Task: estimate the r2SCAN+rVV10 result for Cs3SnPSe7 (P-1).
Answer: bandgap pressure coefficient αP 8.0 meV/GPa, calculated volumetric deformation potential of the energy gap -0.11 eV and bulk modulus (K) 13.9 GPa

Q: What does r²SCAN give for YNbO4 (P2/c)?
A: The bandgap pressure coefficient αP is 5.7 meV/GPa, the calculated volumetric deformation potential of the energy gap is -0.90 eV, the calculated volume deformation potential of the minimum direct band gap is -1.17 eV and the bulk modulus (K) is 158 GPa.

Q: What does r²SCAN give for double perovskite Ca3OsO6?
A: The bandgap pressure coefficient αP is -2.8 meV/GPa, the calculated volumetric deformation potential of the energy gap is 0.36 eV, the calculated volume deformation potential of the minimum direct band gap is 0.30 eV, the d(log moment)/d(log volume) is 0.13 and the bulk modulus (K) is 130 GPa.

Q: What does r2SCAN+rVV10 give for Ag3In2GaSe6 (C2)?
A: The bandgap pressure coefficient αP is 30.5 meV/GPa, the calculated volumetric deformation potential of the energy gap is -1.70 eV, the calculated volume deformation potential of the minimum direct band gap is -1.70 eV and the bulk modulus (K) is 55.8 GPa.

Task: estimate the r2SCAN+rVV10 result for Ba2HgO2Br2 (C2/m).
Answer: bandgap pressure coefficient αP 55.0 meV/GPa, calculated volumetric deformation potential of the energy gap -2.21 eV, calculated volume deformation potential of the minimum direct band gap -2.82 eV and bulk modulus (K) 40.1 GPa

Task: estimate the r2SCAN+rVV10 result for C4H4N4O2Zn (P21/c).
Answer: bandgap pressure coefficient αP -189 meV/GPa, calculated volumetric deformation potential of the energy gap 3.22 eV, calculated volume deformation potential of the minimum direct band gap 3.22 eV and bulk modulus (K) 17.1 GPa

Q: What does r²SCAN give for Sc3MoN4 (P2/c)?
A: The bandgap pressure coefficient αP is -16.7 meV/GPa, the calculated volumetric deformation potential of the energy gap is 3.82 eV, the calculated volume deformation potential of the minimum direct band gap is 3.19 eV, the d(log moment)/d(log volume) is 3.11 and the bulk modulus (K) is 229 GPa.

Q: What does r²SCAN give for Pb2Cu(BO3)2 (P21/c)?
A: The bandgap pressure coefficient αP is -16.4 meV/GPa, the calculated volumetric deformation potential of the energy gap is 0.94 eV, the calculated volume deformation potential of the minimum direct band gap is 2.76 eV, the d(log moment)/d(log volume) is 0.03 and the bulk modulus (K) is 57.0 GPa.

Task: estimate the r2SCAN+rVV10 result for (N2H6)(BF4)2 (P-1).
Answer: bandgap pressure coefficient αP 137 meV/GPa, calculated volumetric deformation potential of the energy gap -4.36 eV, calculated volume deformation potential of the minimum direct band gap -5.26 eV and bulk modulus (K) 31.8 GPa

Q: What does r2SCAN+rVV10 give for CsSH (I4/m)?
A: The bandgap pressure coefficient αP is -51.1 meV/GPa, the calculated volumetric deformation potential of the energy gap is 0.93 eV, the calculated volume deformation potential of the minimum direct band gap is 0.93 eV and the bulk modulus (K) is 18.2 GPa.

Q: What does r²SCAN give for Cu6TaNbSe8 (F-43m)?
A: The bandgap pressure coefficient αP is -10.4 meV/GPa, the calculated volumetric deformation potential of the energy gap is 0.39 eV and the bulk modulus (K) is 38.0 GPa.

Task: estimate the r²SCAN result for CaLa2S2F4 (I4/mmm).
Answer: bandgap pressure coefficient αP -18.0 meV/GPa, calculated volumetric deformation potential of the energy gap 1.71 eV, calculated volume deformation potential of the minimum direct band gap 1.71 eV and bulk modulus (K) 94.8 GPa

Q: What does r²SCAN give for Bi4V2O11 (Cm)?
A: The bandgap pressure coefficient αP is -10.3 meV/GPa, the calculated volumetric deformation potential of the energy gap is 0.39 eV, the calculated volume deformation potential of the minimum direct band gap is 0.44 eV and the bulk modulus (K) is 37.5 GPa.

Task: estimate the r²SCAN result for Na3Ca2BiO6 (Fddd).
Answer: bandgap pressure coefficient αP 39.3 meV/GPa, calculated volumetric deformation potential of the energy gap -3.23 eV, calculated volume deformation potential of the minimum direct band gap -3.41 eV and bulk modulus (K) 82.2 GPa

Q: What does r2SCAN+rVV10 give for CdGe2Br6 (C2/m)?
A: The bandgap pressure coefficient αP is -78.4 meV/GPa, the calculated volumetric deformation potential of the energy gap is 1.45 eV, the calculated volume deformation potential of the minimum direct band gap is 2.28 eV and the bulk modulus (K) is 18.6 GPa.

Task: estimate the r2SCAN+rVV10 result for Tm(NO3)3 (P2_1/c) (remark: 4f levels left out).
Answer: bandgap pressure coefficient αP 6.4 meV/GPa, calculated volumetric deformation potential of the energy gap -0.17 eV, calculated volume deformation potential of the minimum direct band gap -0.17 eV and bulk modulus (K) 26.5 GPa

Q: What does r2SCAN+U give for LaCrO3 (Pnma)?
A: The bandgap pressure coefficient αP is 6.7 meV/GPa, the calculated volumetric deformation potential of the energy gap is -1.23 eV, the d(log moment)/d(log volume) is 0.25 and the bulk modulus (K) is 185 GPa.
As measured, it has a bulk modulus of 188 GPa (high-pressure neutron powder diffraction at room temperature).

Task: estimate the r2SCAN+rVV10 result for C12H17NOZn (P-1).
Answer: bandgap pressure coefficient αP -39.5 meV/GPa, calculated volumetric deformation potential of the energy gap 0.43 eV, calculated volume deformation potential of the minimum direct band gap 0.63 eV and bulk modulus (K) 10.8 GPa

Task: estimate the r²SCAN result for BaSrBi2O6 (P21).
Answer: bandgap pressure coefficient αP -1.4 meV/GPa, calculated volumetric deformation potential of the energy gap 0.16 eV, calculated volume deformation potential of the minimum direct band gap -0.21 eV and bulk modulus (K) 113 GPa

Task: estimate the r2SCAN+rVV10 result for AgGaSiSe4 (I-4).
Answer: bandgap pressure coefficient αP 57.3 meV/GPa, calculated volumetric deformation potential of the energy gap -2.35 eV, calculated volume deformation potential of the minimum direct band gap -2.54 eV and bulk modulus (K) 41.0 GPa

Q: What does r2SCAN+U give for Mg30NiCoO32 (P4/mmm)?
A: The bandgap pressure coefficient αP is -5.4 meV/GPa, the calculated volumetric deformation potential of the energy gap is 0.91 eV, the d(log moment)/d(log volume) is -0.01 and the bulk modulus (K) is 169 GPa.

Q: What does r²SCAN give for CaBiO3 (P2_1/c)?
A: The bandgap pressure coefficient αP is 1.6 meV/GPa, the calculated volumetric deformation potential of the energy gap is -0.20 eV, the calculated volume deformation potential of the minimum direct band gap is -0.70 eV and the bulk modulus (K) is 123 GPa.

Task: estimate the r²SCAN result for In2S3 (R-3).
Answer: bandgap pressure coefficient αP 111 meV/GPa, calculated volumetric deformation potential of the energy gap -6.70 eV, calculated volume deformation potential of the minimum direct band gap -6.75 eV and bulk modulus (K) 60.1 GPa
Experiment gives In2S3 (I41/amd) a bulk modulus of 57 GPa (powder, 300 K, synchrotron X-ray diffraction in a diamond anvil cell). Experiment gives In2S3 (spinel, Fd-3m) a pressure slope of the gap of 76 meV/GPa (298 K, indirect gap, optical absorption).

Q: What does r2SCAN+U give for BaLuCo4O7 (Pna2_1)?
A: The bandgap pressure coefficient αP is -11.9 meV/GPa, the calculated volumetric deformation potential of the energy gap is 1.51 eV, the calculated volume deformation potential of the minimum direct band gap is 1.38 eV, the d(log moment)/d(log volume) is 0.16 and the bulk modulus (K) is 128 GPa.

Q: What does r²SCAN give for SrLaCuAlO5 (Pbcm)?
A: The bandgap pressure coefficient αP is 0.7 meV/GPa, the calculated volumetric deformation potential of the energy gap is -0.07 eV, the calculated volume deformation potential of the minimum direct band gap is -0.56 eV, the d(log moment)/d(log volume) is 0.13 and the bulk modulus (K) is 104 GPa.

Task: estimate the r2SCAN+rVV10 result for HgZnSe2 (Pmn2_1).
Answer: bandgap pressure coefficient αP 37.6 meV/GPa, calculated volumetric deformation potential of the energy gap -2.21 eV, calculated volume deformation potential of the minimum direct band gap -2.21 eV and bulk modulus (K) 58.9 GPa

Q: What does r2SCAN+rVV10 give for lizardite-1T (Mg3Si2O5(OH)4)?
A: The bandgap pressure coefficient αP is 20.5 meV/GPa, the calculated volumetric deformation potential of the energy gap is -1.37 eV, the calculated volume deformation potential of the minimum direct band gap is -1.39 eV and the bulk modulus (K) is 66.9 GPa.

Q: What does r2SCAN+U give for CaMn3Sn4O12 (Im-3)?
A: The bandgap pressure coefficient αP is 22.9 meV/GPa, the calculated volumetric deformation potential of the energy gap is -4.26 eV, the calculated volume deformation potential of the minimum direct band gap is -4.23 eV, the d(log moment)/d(log volume) is 0.03 and the bulk modulus (K) is 186 GPa.

Task: estimate the r²SCAN result for Cu2Al6O5(BO3)4 (Cm).
Answer: bandgap pressure coefficient αP 8.3 meV/GPa, calculated volumetric deformation potential of the energy gap -1.10 eV, calculated volume deformation potential of the minimum direct band gap -1.18 eV, d(log moment)/d(log volume) 0.02 and bulk modulus (K) 134 GPa

Q: What does r2SCAN+U give for CuNiF4 (P2_1/c)?
A: The bandgap pressure coefficient αP is -12.4 meV/GPa, the calculated volumetric deformation potential of the energy gap is 1.39 eV, the calculated volume deformation potential of the minimum direct band gap is 1.45 eV, the d(log moment)/d(log volume) is 0.12 and the bulk modulus (K) is 113 GPa.

Task: estimate the r2SCAN+U result for CsFeCl3·2H2O (Pcca).
Answer: bandgap pressure coefficient αP -5.4 meV/GPa, calculated volumetric deformation potential of the energy gap 0.10 eV, calculated volume deformation potential of the minimum direct band gap 0.06 eV, d(log moment)/d(log volume) 0.00 and bulk modulus (K) 19.1 GPa

Q: What does r2SCAN+rVV10 give for BaAg2SiTeSe3 (Cm)?
A: The bandgap pressure coefficient αP is -30.7 meV/GPa, the calculated volumetric deformation potential of the energy gap is 1.23 eV, the calculated volume deformation potential of the minimum direct band gap is 3.48 eV and the bulk modulus (K) is 40.1 GPa.